Simulation summary

When the (100) facet of Fe2AlB2 (iron aluminum boride) (P4/mbm) (8.3 Å film) is calculated with HISS, the density of states within about 0.2 eV of the Fermi energy is 0.155 states/eV per atom, the spin polarisation in the vicinity of the Fermi level is -15.40 % and the max. atomic spin moment ms is 2.334 μ_B.
When Pb7SnS4Se4 (P2/m) is calculated with DFT-r2SCAN, the cell parameter a is 8.565 angstrom, the lattice parameter b is 6.082 angstrom and the lattice constant c is 9.565 angstrom.
We ran DFT-PBEsol on a neutral Pd-on-Se antisite in Pd2Se3 (R-3c) (30-atom cell) and found that its average outward displacement of the defect's nearest neighbors is 0.012 angstrom and its maximum change in position of a host atom is 0.294 angstrom.
We ran DFT-r2SCAN on NiCo2O4 (nickel cobalt oxide) (I41/amd) and found that its density of states within about 0.4 eV of the Fermi energy is 0.419 states/eV per atom, its spin polarisation in the vicinity of the Fermi level is -99.47 % and its max. atomic spin moment ms is 1.542 μ_B.
We ran DFT (LDA) on the Nb-Ni compound NbNi (P4/mmm) and found that its density of states within about 0.2 eV of the Fermi energy is 0.908 states/eV per atom and its Fermi velocity averaged over the Fermi surface is 4.484 10⁵ m/s.
We ran DFT-HSE06 on neutral Cu on the Al site (next to 2 Al, 4 Cu and 6 Ta) in Ta-W-Cu-Al compound Ta3WCu4Al4 (Cm) (36-atom cell) (remark: doubtful: the average over energy may be far from the value at the Fermi level itself, and can even change the other way) and found that its density of states within about 0.4 eV of the Fermi energy is 0.340 states/eV per atom.
We ran LAK on a Fe atom occupying a Pt lattice site in a sheet of PtS2 (platinum sulfide) (25% Fe) and found that its net spin magnetic moment per cell is 2 μ_B and its max. atomic spin moment ms is 2.344 μ_B.
When the Rh-Pd-Zn compound Rh2PdZn9 (P4/mmm) is calculated with DFT-PBEsol, the density of states within about 0.4 eV of the Fermi energy is 0.391 states/eV per atom.
When the Ta-Au compound Ta2Au (P4/nmm) is calculated with DFT-r2SCAN, the calculated band gap is 0.00 eV.
When Ba3La3AsP2Se3 (Cm) is calculated with DFT-HSE06, the volume per atom is 32.2 Å^3/atom.
We ran DFT-PBEsol on ilmenite (FeTiO3) and found that its volume per atom is 10.2 Å^3/atom. Measurements on it find a volume of 10.53 Å³/atom (diffraction).
We ran DFT-PBEsol on a neutral Na-on-Ta antisite in NaBaTa2O6 (Cmmm) (30-atom cell) and found that its density of states within about 0.4 eV of the Fermi energy is 0.520 states/eV per atom.
We ran DFT-r2SCAN on a neutral Na vacancy (site 1 of 2) in Na2ScCrSe4 (sodium scandium chromium selenide) (P2/m) (32-atom cell) (remark: doubtful: the moment doesn't fit the electron count, so bands are partly filled on this k-mesh) and found that its calculated largest eigenvalue gap in the neighborhood of the Fermi level is 0.908 eV and its calculated energy of the lowest unoccupied state relative to the highest occupied state is 0.000 eV.
We ran DFT-r2SCAN on Ag3VSe4 (silver vanadium selenide) (P-43m) and found that its orientationally averaged effective hole mass (harmonic average) is 0.625 m_e.
When Ta4Mo2C5 (tantalum molybdenum carbide) (C2) is calculated with SOGGA, the density of states within about 0.4 eV of the Fermi energy is 0.387 states/eV per atom.
When a Zn atom occupying a Mn lattice site (next to 6 Fe and 6 Mn) in Mn-Fe-Co compound Mn2Fe5Co (P3m1) (25% Zn) is calculated with DFT-HSE06, the density of states within about 0.4 eV of the Fermi energy is 0.438 states/eV per atom, the spin polarisation in the vicinity of the Fermi level is -45.71 %, the net spin magnetic moment per cell is 46.1 μ_B and the max. atomic spin moment ms is 4.031 μ_B.